Computed values

crystal; symmetry; system; theory; remark; computed optical gap [eV]; expt.
rutile manganese(II) fluoride; -; on the r2SCAN+U structure; r²SCAN+U with independent particles and r²SCAN+U's gap, where absorption reaches 1 per μm; -; 4.66; band gap = 9.0 eV (rutile)
calciotantite (CaTa4O11); -; on the r2SCAN structure; G0W0 and the Bethe-Salpeter equation, for the lowest exciton, which may be dark or indirect; estimated for the indirect exciton, with the direct one at 5.00 eV; 4.90; band gap = 4.5 eV (optical transmission)
niningerite (magnesium sulfide); -; on the r2SCAN structure; r²SCAN with independent particles and G0W0's gap, where absorption reaches 1 per μm; by direct transitions alone, 0.91 eV above the indirect gap; 5.67; -
weissbergite (thallium antimony sulfide); P-1; on the r2SCAN+rVV10 structure; r²SCAN with spin-orbit coupling, by independent particles and with the shift to HSE06's gap, where absorption reaches 1 per μm; -; 2.02; band gap = 1.67 eV (direct)
rock-salt strontium oxide; Fm-3m; on the r2SCAN structure; r²SCAN with independent particles and G0W0's gap, where absorption reaches 1 per μm; by direct transitions alone, 0.13 eV above the indirect gap; 5.74; band gap = 6.1 eV (rocksalt, powder, O K-edge XES and XAS)
Nowotny–Juza LiCdP; -; on the r2SCAN structure; G0W0 and the Wannier-Mott model, for the lowest exciton, which may be dark or indirect; with the binding by the Wannier–Mott model; 1.43; band gap = 1.3 eV (half-Heusler)
cubic CsPbCl3; Pm-3m; on the r2SCAN+rVV10 structure; G0W0 and the Wannier-Mott model, for the lowest exciton, which may be dark or indirect; with the binding by the Wannier–Mott model; 3.67; -
β-cadmium tellurite; -; on the r2SCAN structure; r²SCAN with independent particles and HSE06's gap, where absorption reaches 1 per μm; by direct transitions alone, 0.18 eV above the indirect gap; 4.02; CdTeO3 (phase not stated): band gap = 3.9 eV (direct)
tetragonal thallium monoselenide; -; on the r2SCAN+rVV10 structure; r²SCAN+rVV10 with independent particles and HSE06's gap, where absorption reaches 1 per μm; by direct transitions alone, 0.86 eV above the indirect gap; 1.33; band gap = 0.73 eV (tetragonal, single crystal, indirect, optical absorption)
scheelite-type lead molybdate; -; on the r2SCAN structure; r²SCAN with independent particles and HSE06's gap, where absorption reaches 1 per μm; by direct transitions alone, 0.14 eV above the indirect gap; 3.89; -
carbon (C); Fd-3m; on the r2SCAN structure; r²SCAN with independent particles and HSE06's gap, where absorption reaches 1 per μm; by direct transitions alone, 1.69 eV above the indirect gap; 7.00; band gap = 5.4 eV (diamond, 298 K)
spinel cadmium chromite; -; on the r2SCAN+U structure; r²SCAN+U with independent particles and HSE06's gap, where absorption reaches 1 per μm; by direct transitions alone, 0.31 eV above the indirect gap; 4.12; -
Sr2CdGe2OS6; P-421m; on the r2SCAN structure; G0W0 and the Bethe-Salpeter equation, for the lowest exciton, which may be dark or indirect; -; 4.03; band gap = 3.62 eV (optical)
tetragonal TlInSe2; I4/mcm; on the r2SCAN+rVV10 structure; G0W0 and the Wannier-Mott model, for the lowest exciton, which may be dark or indirect; with the binding by the Wannier–Mott model; 1.51; band gap = 1.21 eV (single crystal, indirect)
Nd10OSe14; I4_1/acd; on the r2SCAN+rVV10 structure; G0W0 and the Wannier-Mott model, for the lowest exciton, which may be dark or indirect; "with the binding by the Wannier–Mott model; 4f levels left out"; 2.49; -
calomel (mercury(I) chloride); -; on the r2SCAN+rVV10 structure; G0W0 and the Bethe-Salpeter equation, for the lowest exciton, which may be dark or indirect; estimated for the indirect exciton, with the direct one at 3.96 eV; 3.42; band gap = 3.5 eV
orthorhombic copper germanate; -; on the r2SCAN+rVV10 structure; r²SCAN+rVV10 with independent particles and HSE06's gap, where absorption reaches 1 per μm; -; 3.91; band gap = 3.5 eV (orthorhombic chain germanate, optical absorption)
tetragonal CsAuCl3 perovskite; I4/mmm; on the r2SCAN+rVV10 structure; G0W0 and the Wannier-Mott model, for the lowest exciton, which may be dark or indirect; with the binding by the Wannier–Mott model; 1.12; -
magnesium plumbide (Mg2Pb); Fm-3m; on the r2SCAN structure; G0W0 and the Wannier-Mott model, for the lowest exciton, which may be dark or indirect; estimated for the indirect exciton, with the direct one at 0.72 eV, and with the binding by the Wannier–Mott model; 0.42; -
spinel CdIn2O4; Fd-3m; on the r2SCAN structure; G0W0 and the Wannier-Mott model, for the lowest exciton, which may be dark or indirect; with the binding by the Wannier–Mott model; 2.61; -
α-SnS; Pnma; on the r2SCAN+rVV10 structure; r²SCAN+rVV10 with independent particles and HSE06's gap, where absorption reaches 1 per μm; by direct transitions alone, 0.38 eV above the indirect gap; 1.56; band gap = 1.16 eV (orthorhombic (GeS-type, Pnma), single crystal, 20 K, x-polarised optical absorption)
cassiterite (tin dioxide); -; on the r2SCAN structure; G0W0 and the Wannier-Mott model, for the lowest exciton, which may be dark or indirect; with the binding by the Wannier–Mott model; 3.16; band gap = 3.5 eV (rutile)
defect stannite HgIn2Te4; -; on the r2SCAN+rVV10 structure; r²SCAN with spin-orbit coupling, by independent particles and with the shift to HSE06's gap, where absorption reaches 1 per μm; -; 1.08; band gap = 0.9 eV (defect stannite, single crystal, 300 K, direct, E perpendicular to c, electroreflectance)
beta-CdP2; P43212; on the r2SCAN structure; r²SCAN with independent particles and HSE06's gap, where absorption reaches 1 per μm; by direct transitions alone, 0.31 eV above the indirect gap; 2.45; band gap = 2.02 eV (single crystal, 293 K)